DFT results

- L10 FePt (space group P4/mmm), on the lattice of RuPt: r2SCAN (remark: without LO-TO splitting) top zone-centre optical mode 211 cm^-1
- CuGePSe (space group R3m): PBEsol (remark: without LO-TO splitting) top zone-centre optical mode 376 cm^-1
- MnTi3Ta2 (space group R-3m): PBEsol (remark: without LO-TO splitting) top zone-centre optical mode 373 cm^-1
- rock-salt indium(III) phosphide (space group Fm-3m), ε_[111] = -1.5%, uniaxial: r2SCAN (remark: without LO-TO splitting) top zone-centre optical mode 163 cm^-1; vs observed: unstrained InP (zinc blende, F-43m): highest zone-centre phonon 302 cm⁻¹ (confocal micro-Raman)
- Ir2PtNi (space group I-4m2): HSE06 (remark: without LO-TO splitting) top zone-centre optical mode 238 cm^-1
- AlGaPbO4 (space group P4/nbm): B3LYP (remark: without LO-TO splitting) top zone-centre optical mode 783 cm^-1
- ZnNiCoMn (space group F-43m): r2SCAN (remark: without LO-TO splitting) top zone-centre optical mode 273 cm^-1
- Sr4As (space group Pm-3m): SevenNet-0 (machine-learned potential) (remark: without LO-TO splitting) top zone-centre optical mode 134 cm^-1
- GaSb3As4 (space group P-3m1): r2SCAN (remark: without LO-TO splitting) top zone-centre optical mode 189 cm^-1
- MgSrSb (space group I4/mmm), at 4 GPa: r2SCAN (remark: without LO-TO splitting) top zone-centre optical mode 252 cm^-1
- LaAuSe2 (space group Pnnm), -4.5% biaxial strain in the (010) plane, other dimensions held: HSE06 (remark: without LO-TO splitting) top zone-centre optical mode 232 cm^-1
- Zn4CdMgTe6 (space group Pmm2): PET-OMat-S+D3(BJ) (machine-learned potential) (remark: without LO-TO splitting) top zone-centre optical mode 297 cm^-1